Calculated properties

## Co2HfSi2 (I4/mmm, tetragonal), (100) in-plane biaxial strain of -0.75%
r²SCAN+rVV10 results
density of states within about 0.2 eV of the Fermi level: 0.426 states/eV per atom
energy relative to the unstrained cell: 1.836 meV/atom
mean in-plane stress, positive in tension: -3.013 GPa

## CdHg2SeTe2 (I-4m2, tetragonal)
DFT-r2SCAN results
lattice constant a: 4.579 Å
lattice constant c: 19.12 Å
density: 7.024 g/cm³
mean distance to the nearest neighbour: 2.771 Å

## Ir4La2Nb3Ta (C222, orthorhombic)
SCAN results
remark: doubtful: it includes the strain energy of another functional's geometry
energy of mixing from LaTa2Ir2 and LaNb2Ir2 in the I4/mmm structure: 0.510 meV/atom

## Al2In2P3Sb (R3m, rhombohedral), (11-20) in-plane biaxial strain of +1%
evGW@r²SCAN results
theoretical smallest direct gap: 1.303 eV

## AlNbRh2 (P4/mmm, tetragonal)
DFT-r2SCAN results
density of states within about 0.2 eV of the Fermi level: 0.513 states/eV per atom
mean Fermi velocity: 6.019 10⁵ m/s
Drude plasma energy (mean over directions): 6.361 eV
Drude plasma energy (in the basal plane): 6.253 eV
Drude plasma energy (along c): 6.571 eV
resistivity times mean free path, ρλ (mean over directions): 8.408 10⁻¹⁶ Ω m²

## NbP2 (C2/m), +0.5% biaxial strain in the (001) plane
HSEsol results
remark: doubtful: the cell isn't fully relaxed
volume: 15.6 Å³/atom

## Rh5Ta3 (Cmmm, orthorhombic), (001) in-plane biaxial strain of +1.6%
DFT-HSE06 results
remark: without LO-TO splitting
top optical phonon: 210 cm-1

## ThSi2-type yttrium disilicide (I41/amd, tetragonal), (001) in-plane biaxial strain of +0.5%
HISS results
volume: 19.0 Å³/atom
experiment: unstrained YSi2 (P6/mmm): volume 17.71 Å³/atom (diffraction)